{"compound": "Cs2HgI2Br2", "space_group": "P2_1/m, No. 11", "method": "r2SCAN+rVV10", "cell volume per atom [Å³ per atom]": 42.7}
{"compound": "CaMg2Pd9", "space_group": "P4/mmm, No. 123", "method": "DFT-r2SCAN", "cell volume per atom [Å³ per atom]": 15.8}
{"compound": "CHLiO2", "space_group": "C2/c", "method": "r2SCAN+rVV10", "cell volume per atom [Å³ per atom]": 11.6, "experimental value": "volume 12.04 Å³/atom (300 K, diffraction)"}
{"compound": "B6As", "space_group": "R-3m", "method": "DFT-r2SCAN", "cell volume per atom [Å³ per atom]": 9.2}
{"compound": "Sr4ScRh2O9", "space_group": "P321, No. 150", "method": "DFT-r2SCAN", "cell volume per atom [Å³ per atom]": 13.6}
{"compound": "NaCdAs", "space_group": "Pnma", "method": "DFT-r2SCAN", "cell volume per atom [Å³ per atom]": 22.6, "experimental value": "volume 22.71 Å³/atom (diffraction)"}
{"compound": "BaPb3O4", "space_group": "P-62c, No. 190", "method": "DFT-r2SCAN", "cell volume per atom [Å³ per atom]": 21.0}
{"compound": "Ag2SbO4", "space_group": "P4122", "method": "DFT-r2SCAN", "cell volume per atom [Å³ per atom]": 14.1}
{"compound": "LiAg2AuBr6", "space_group": "P1, No. 1", "method": "r2SCAN+rVV10", "cell volume per atom [Å³ per atom]": 26.6}
{"compound": "AlWReO8", "space_group": "P3m1, No. 156", "method": "r2SCAN+rVV10", "cell volume per atom [Å³ per atom]": 14.2}
{"compound": "HgSnBi2", "space_group": "I-42d, No. 122", "method": "r2SCAN+rVV10", "cell volume per atom [Å³ per atom]": 37.8}
{"compound": "TiPdCuSn", "space_group": "F-43m", "method": "DFT-r2SCAN", "cell volume per atom [Å³ per atom]": 15.8}
{"compound": "C21H14FIO2S", "space_group": "P-1, No. 2", "method": "r2SCAN+rVV10", "cell volume per atom [Å³ per atom]": 10.7}
{"compound": "Ce3NdY2N6", "space_group": "C2/m, No. 12", "method": "DFT-r2SCAN", "cell volume per atom [Å³ per atom]": 15.9}
{"compound": "TlBC4N4", "space_group": "I4_1/a, No. 88", "method": "DFT-r2SCAN", "cell volume per atom [Å³ per atom]": 17.8}
{"compound": "LaYBiO2", "space_group": "I4mm, No. 107", "method": "DFT-r2SCAN", "cell volume per atom [Å³ per atom]": 21.9}
{"compound": "Ti2NbNi2Zn2", "space_group": "R-3m, No. 166", "method": "DFT-r2SCAN", "cell volume per atom [Å³ per atom]": 14.5}
{"compound": "LuTiO3Br", "space_group": "C2/m, No. 12", "method": "DFT-r2SCAN", "cell volume per atom [Å³ per atom]": 15.2}
{"compound": "K2NaOI", "space_group": "P4/mmm, No. 123", "method": "r2SCAN+rVV10", "cell volume per atom [Å³ per atom]": 26.3}
{"compound": "BiIn3Te4", "space_group": "Immm, No. 71", "method": "r2SCAN+rVV10", "cell volume per atom [Å³ per atom]": 31.0}
{"compound": "Sc2Mg2CuAu2Zn", "space_group": "P-4m2, No. 115", "method": "DFT-r2SCAN", "cell volume per atom [Å³ per atom]": 17.6}
{"compound": "C10H10Li2O8S2", "space_group": "P2_1/c, No. 14", "method": "r2SCAN+rVV10", "cell volume per atom [Å³ per atom]": 10.1}
{"compound": "LaLuNi2Al4", "space_group": "Amm2", "method": "DFT-r2SCAN", "cell volume per atom [Å³ per atom]": 18.4}
{"compound": "Mg4PdGa3", "space_group": "Pmm2, No. 25", "method": "DFT-r2SCAN", "cell volume per atom [Å³ per atom]": 18.2}